| Compound | Symmetry | Method | Incompressibility [GPa] | observed |
|---|---|---|---|---|
| tetragonal HfO$_2$ | P4$_2$/nmc, tetragonal | r2SCAN | 201 | HfO2 (PbCl2 type, Pnma): bulk modulus = 340 GPa |
| cubic LiCdSb | F$\bar{4}$3m, cubic | r2SCAN | 40 | - |
| trigonal Li$_6$O$_2$(O$_2$) | P3$_1$, trigonal | r2SCAN | 70 | - |
| Ca2AcHF6 | Imm2 | r2SCAN | 94 | - |
| CdHfO3 | R3c | r2SCAN | 187 | - |
| trigonal MgV$_2$CN$_2$ | P$\bar{3}$m1, trigonal | r2SCAN | 262 | - |
| orthorhombic NaMg$_2$Se$_2$Cl | Cmc2$_1$, orthorhombic | r2SCAN | 32 | - |
| rhombohedral RbCaI$_3$ | R$\bar{3}$, rhombohedral | r²SCAN+rVV10 | 13 | - |
| Ba6CdSn3Nb2O18 | I4/m | r2SCAN | 145 | - |
| Na2CaSiS4 | Pc | r²SCAN+rVV10 | 38 | - |
| rhombohedral BaTiO3 | R3m | r2SCAN | 115 | bulk modulus = 124 GPa (rhombohedral perovskite, 175 K, high-pressure neutron powder diffraction) |
| Na7Te2F3 | P4/mmm | r2SCAN | 33 | - |
| monoclinic Li$_2$PbO$_3$ | C2/c, monoclinic | r2SCAN | 92 | - |
| tetragonal HgZrV$_2$O$_8$ | I$\bar{4}$, tetragonal | r2SCAN | 162 | - |
| monoclinic Zn$_2$(NO$_3$)Cl$_3$ | C2, monoclinic | r²SCAN+rVV10 | 13 | - |
| orthorhombic Na$_2$MgH$_4$ | Cmce, orthorhombic | r²SCAN+rVV10 | 32 | - |